Calculated properties

Sn2CrHf (Cmcm) by r²SCAN => volume 21.4 Å3/atom
ZrSr4N4 (P21/c), no spin by r²SCAN => volume 19.7 Å3/atom
BiAlO3 (Pbam) by optB86b-vdW => volume 11.0 Å3/atom
WAu2SiTe5 (P-1) by r2SCAN+rVV10 => volume 27.6 Å3/atom
NbHf3C4 (R-3m) by r²SCAN => volume 12.2 Å3/atom
WTeO6 (Imma) by r²SCAN => volume 16.3 Å3/atom
Al2Cs24Si2Sb6P6Te (P-3) by r²SCAN => volume 44.8 Å3/atom
Ge2MoN4 (P63/mmc), no spin by r²SCAN => volume 11.5 Å3/atom
Ga3Y2Ge4 (C2/m), no spin by r²SCAN => volume 20.2 Å3/atom
Mn3Ti3GeSi2 (Pnma) by r²SCAN => volume 14.5 Å3/atom
ZrZn3S5 (Pmc21) by r2SCAN+rVV10 => volume 20.7 Å3/atom
Zn3Cu8Ti5 (Pm-3m) by PBEsol => volume 13.2 Å3/atom
GeSbSe4 (C2/m) by r2SCAN+rVV10 => volume 31.4 Å3/atom
GeTc2O6 (P42/mnm) by r2SCANh => volume 10.4 Å3/atom
Sr3RuSb3 (P1) by r2SCAN+rVV10 => volume 31.2 Å3/atom
WRuO4N (Pccn) by r2SCAN+rVV10 => volume 10.8 Å3/atom
AlFe7 (C2/m) by r²SCAN => volume 11.9 Å3/atom
Ni4CaSi4 (I4/m) by r²SCAN => volume 14.5 Å3/atom
CaNiIn2O5 (Cmcm) by r2SCAN+U => volume 13.0 Å3/atom
NiTiTe4 (P-3m1) by r2SCAN+rVV10 => volume 25.2 Å3/atom
ThFe2As2 (I4/mmm), no spin by r²SCAN => volume 16.6 Å3/atom
T2-Al2MgC2 by r2SCAN+rVV10 => volume 11.3 Å3/atom [experimental value: volume = 11.49 Å³/atom (298 K, diffraction)]
Zr3Hf4N (C2) by r²SCAN => volume 20.4 Å3/atom
ThZr3Pt4 (Cm) by r²SCAN => volume 20.5 Å3/atom